Computed values

PBE+D3(BJ) gives I substituting for Se (next to 3 Mo) in MoCrS2Se2 (P3m1) (12.5% I) a cell parameter a of 3.181 angstrom, a lattice constant c of 12.42 angstrom, an average distance from the dopant site to its 3 nearest neighbors of 2.771 angstrom and an atomic volume change ΔΩ/Ω0 of 1.907 %.
PBE predicts that Zr at the Hf position (4-fold site) in tetragonal Hf3Ge2 (P4/mbm, no. 127) (1 in 18) has a cell parameter a of 7.164 angstrom, a lattice constant c of 3.701 angstrom, an average distance from the dopant site to its 4 nearest neighbors of 2.813 angstrom and an atomic volume change ΔΩ/Ω0 of 0.198 %.
PBE gives a neutral vacancy on the O sublattice (next to 1 V) in orthorhombic VHfO4 (Pmn2_1, no. 31) (24-atom cell, from the pure elements) (remark: doubtful: a label or description may not fit the structure that was computed) an E_form of 3.7 eV.
Measurements on BaTiO3 (R3m) find a volume of 12.84 Å³/atom (diffraction). LDA gives rhombohedral BaTiO3 (R3m) a volume per atom of 12 A^3/atom.
SevenNet-0 (machine-learned potential) predicts that orthorhombic SnSiO4 (Fmmm, no. 69) has a volume per atom of 23 A^3/atom.
r2SCAN predicts that Nb at the Al position in Heusler Ru2AlTi (Fm-3m, no. 225) (25% Nb) has a cell parameter a of 6.100 angstrom, an average distance from the dopant site to its 8 nearest neighbors of 2.643 angstrom and an atomic volume change ΔΩ/Ω0 of 2.179 %.
PBEsol gives a neutral vacancy on the S sublattice (site 1 of 2) in 4H-ZnS (P6_3mc, no. 186) (32-atom cell) an average outward breathing displacement of the defect's nearest neighbours of -0.214 angstrom and a maximum host-atom displacement of 0.547 angstrom.
rev-vdW-DF2 predicts that W at the Nb position in rhombohedral NbHfCN (R3m, no. 160) (1 in 7) has a N(E) within ~0.4 eV of EF of 0.324 states/eV per atom.
revPBE predicts that the (110) surface of zinc-blende BP (F-43m) (11.2 Å film) has an electron affinity (EA) of 5.2 eV.
PET-OMat-S (machine-learned potential) predicts that the (110) surface of L10 FePt (P4/mmm) (5.7 Å film) has a γ_surf of 2.2 J/m^2.
HSE06@PBE predicts that rhombohedral NaNCO(11-20) surface (R3m, no. 160) (6.9 Å film) has a VBM depth below vacuum of 7.2 eV.
r2SCAN+rVV10 predicts that a neutral vacancy on the Li sublattice in monoclinic LiBO2 (P2_1/c, no. 14) (32-atom cell) has a net spin magnetization integrated over the cell of 1 Bohr magnetons and a highest spin magnetic moment among all atomic sites of 0.309 Bohr magnetons.
PBEsol gives monoclinic Ni3Fe2Mn(001) surface (P2/m, no. 10) (18.2 Å film) an average nearest-neighbor distance ⟨dNN⟩ of 2.440 angstrom, a separation of the film's two opposite outermost atomic planes of 16.32 angstrom and a shortest nearest-neighbor distance of 2.422 angstrom.
MACE-MPA-0 (machine-learned potential) gives trigonal GaInCuLiO4 (P3m1, no. 156) a volume per atom of 13 A^3/atom.
PBEsol gives a neutral O vacancy (next to 3 Ga) in AlGaMgO4 (R3m) (28-atom cell) a calculated largest Eg near the Fermi energy of 2.212 eV and a calculated E_gap (HOMO-LUMO) of 2.212 eV.
r2SCAN predicts that In substituting for Ta in Ta (Im-3m) (1 in 32) (remark: doubtful: it includes the strain energy of another functional's geometry) has a substitution energy of 0.2 eV.